Computed values

## YSc₂BN₄ (space group Pmmm)
DFT-r2SCAN results
theoretical density: 4.628 g/cc
mean nearest-neighbour (NN) spacing: 2.095 Å
a: 3.035 Å
lattice parameter b: 4.725 Å
lattice parameter c: 6.146 Å
mean bond length between the B site and its 6 nearest neighbours: 2.096 Å

## Ga₆NSb₅ (space group P3m1)
DFT-r2SCAN results
theoretical density: 5.533 g/cc
mean nearest-neighbour (NN) spacing: 2.480 Å
a: 4.198 Å
lattice parameter c: 20.48 Å
mean bond length between the Sb site and its 4 nearest neighbours: 2.621 Å

## TiWV₂C₄ (space group C2/m)
DFT-r2SCAN results
theoretical density: 8.288 g/cc
mean nearest-neighbour (NN) spacing: 2.096 Å
a: 9.931 Å
lattice parameter b: 3.007 Å
lattice parameter c: 5.205 Å
interaxial angle β in the conventional cell: 100.3 deg

## NiRhPdGa (space group F-43m), +1% biaxial strain in the (001) plane
DFT-PBEsol results
theoretical density: 10.74 g/cc
mean nearest-neighbour (NN) spacing: 2.570 Å
smallest first-neighbour distance of palladium: 2.570 Å
longest Pd bond length in the first coordination shell: 2.570 Å
strain component in the direction normal to (001): -1.643 %

## TaV₄W₅ (space group P4/mmm)
DFT-r2SCAN results
theoretical density: 14.53 g/cc
mean nearest-neighbour (NN) spacing: 2.671 Å
a: 3.101 Å
lattice parameter c: 15.49 Å
mean bond length between the V site and its 8 nearest neighbours: 2.666 Å

## Zr₃TiC₂In₂ (space group P3m1)
DFT-r2SCAN results
theoretical density: 6.791 g/cc
mean nearest-neighbour (NN) spacing: 2.466 Å
a: 3.310 Å
lattice parameter c: 14.83 Å
mean bond length between the In site and its 12 nearest neighbours: 3.229 Å

## NiSnSe₃ (space group C2/m)
r2SCAN+rVV10 results
theoretical density: 5.469 g/cc
mean nearest-neighbour (NN) spacing: 2.414 Å
a: 15.40 Å
lattice parameter b: 3.617 Å
lattice parameter c: 9.401 Å
interaxial angle β in the conventional cell: 106.1 deg

## cubic BaTiO₃
DFT-r2SCAN results
theoretical density: 6.077 g/cc
mean nearest-neighbour (NN) spacing: 2.163 Å
a: 3.994 Å
smallest separation between any titanium atom and another atom: 1.997 Å
experimental value: density = 6 g/cm³ (cubic perovskite, approximate), a = 4 Å (cubic perovskite, approximate)

## Ag₄TiGeSe₂Te₄ (space group Cm)
DFT-r2SCAN results
theoretical density: 5.774 g/cc
mean nearest-neighbour (NN) spacing: 2.567 Å
a: 7.453 Å
lattice parameter b: 13.11 Å
lattice parameter c: 7.182 Å
interaxial angle β in the conventional cell: 90.57 deg

## Nb₃RuMo₄ (space group P4/mmm)
DFT-r2SCAN results
theoretical density: 9.767 g/cc
mean nearest-neighbour (NN) spacing: 2.752 Å
a: 3.190 Å
lattice parameter c: 12.76 Å
mean bond length between the Ru site and its 8 nearest neighbours: 2.727 Å

## BePb₅S₄Te₂ (space group P3m1)
DFT-r2SCAN results
theoretical density: 5.857 g/cc
mean nearest-neighbour (NN) spacing: 2.676 Å
a: 4.145 Å
lattice parameter c: 27.22 Å
mean bond length between the Pb site and its 4 nearest neighbours: 2.955 Å

## cubic Ba₂CaWO₆
DFT-PBEsol results
theoretical density: 6.743 g/cc
mean nearest-neighbour (NN) spacing: 2.167 Å
a: 8.367 Å
mean bond length between the Ca site and its 6 nearest neighbours: 2.257 Å
experimental value: a = 8.388 Å